DFT results

According to r²SCAN, a (015)-oriented surface of RaZn$_2$O$_3$ in Immm (remark: perhaps lowered by a distortion) has a surface formation energy of 0.91 J/m2. According to r²SCAN, Li$_4$YAs$_2$ in R-3m has a net magnetization of 0.00 μB/atom. According to r²SCAN, HfZr$_2$Ir$_3$ in Cmcm has a volume per atom of 18.0 Å³ per atom. At the r²SCAN level, Sc$_3$MoN$_4$ in P2/c shows a net magnetization of 0.00 μB/atom. According to r²SCAN, K$_4$GeSe$_4$ in P-43n has an optical permittivity ε$_{opt}$ of 3.67. According to r²SCAN, Y$_4$CdIn$_3$ in P4/mmm has a net magnetization of 0.00 μB/atom. According to r²SCAN, K$_6$CoS$_4$ in P6$_3$mc has a shear modulus G of 13 GPa and a Young's modulus of 33 GPa. According to HSE, zircon-type LuPO4 in I41/amd has a theoretical energy band gap of 8.00 eV. Experimentally, LuPO4 (I41/amd) has a band gap of 8.3 eV. According to r²SCAN, from the optical spectrum, Sc6GeSe5 in C2/m has a Drude plasma energy ħω_p of 4.10 eV. According to r²SCAN, Fe5Ni3 in Cmmm has a volume per atom of 11.4 Å³ per atom. According to r²SCAN, Ba$_2$Ta$_{15}$O$_{32}$ in R-3 has a volume per atom of 12.8 Å³ per atom. As measured, it has a volume of 12.61 Å³/atom (diffraction). According to r²SCAN+rVV10, a (10-10)-oriented surface of ScMgSbTe in P6$_3$mc has a surface formation energy of 0.72 J/m2. At the r²SCAN level, BeZnGe$_2$As$_4$ in I-4 shows a bulk modulus of 73 GPa. At the r²SCAN level, Pt3CuZn4 in I4/mmm shows a volume per atom of 13.8 Å³ per atom. At the r²SCAN level, a (20-21)-oriented surface of Hf$_3$N in P6$_3$22 shows a surface formation energy of 2.41 J/m2. At the r²SCAN level, Hf4C3O in Cmmm shows a bulk modulus of 242 GPa.